Compound  Space group  Case  experiment  Method  Result
Ti2CuAl3  Cm  -1.5% isotropic strain within the (010) plane  -  EAM (force field)  total energy per atom referenced to zero strain 2.158 meV per atom; mean in-plane stress σ_∥ (positive = tensile) -1.476 GPa
Fe5B2Si  I4/mcm  -  net moment 1.13 μB/atom (at 5 K, from the magnetisation in 5 T, on a polycrystal)  DFT-PBE  net magnetic moment μ 1.11 μB/atom
NbP  I41md  -  C11 350 GPa (tetragonal non-centrosymmetric, single crystal, 77 K, ultrasound pulse-echo), C33 280 GPa (tetragonal, 1.8 K, ultrasound pulse-echo with density)  DFT-PBE  Hill shear modulus 108.3 GPa; VRH Young's modulus 272.6 GPa; stiffness matrix element C11 334.5 GPa; stiffness matrix element C12 137.1 GPa; stiffness matrix element C13 125.5 GPa; stiffness matrix element C33 260.6 GPa
AlB2-type yttrium diboride  -  +2.4% isotropic strain within the (0001) plane  unstrained YB2 (P6/mmm): volume 12.12 Å³/atom (diffraction)  PET-OMat-S (machine-learned potential)  atomic volume 12.5 Å³ per atom
NaCl-type strontium sulfide  -  under uniaxial strain of +1% in the [001] direction  -  PET-MAD-S 1.6 (machine-learned potential)  minimum optical phonon frequency ω_min at the Γ point (imaginary modes negative) 174.2 cm⁻¹
Cd2AsI  P-6m2  0.5 GPa  -  revPBE  electronic DOS in a window of about ±0.2 eV centered on the Fermi energy 0.219 states/eV per atom; mean carrier speed at the Fermi energy 4.813 10⁵ m/s
cristobalite-type boron arsenate  I-4  -1.5% isotropic strain within the (110) plane  unstrained BAsO4 (I-4): a = 4.466, c = 6.814 Å (diffraction), density 3.64 g/cm³  DFT-PBEsol  lattice parameter c 6.711 Å; D_calc 3.640 g/cm³; mean nearest-neighbour distance 1.511 Å; shortest center-to-vertex distance in the O coordination polyhedron 1.471 Å; maximum first-shell O–neighbour separation r_max 1.471 Å; out-of-plane strain ε_⊥ for the (110) orientation 1.000 %
GeSi3O8  Immm  +3% biaxial strain in the (010) plane  -  DFT-PBEsol  minimum optical phonon frequency ω_min at the Γ point (imaginary modes negative) 195.5 cm⁻¹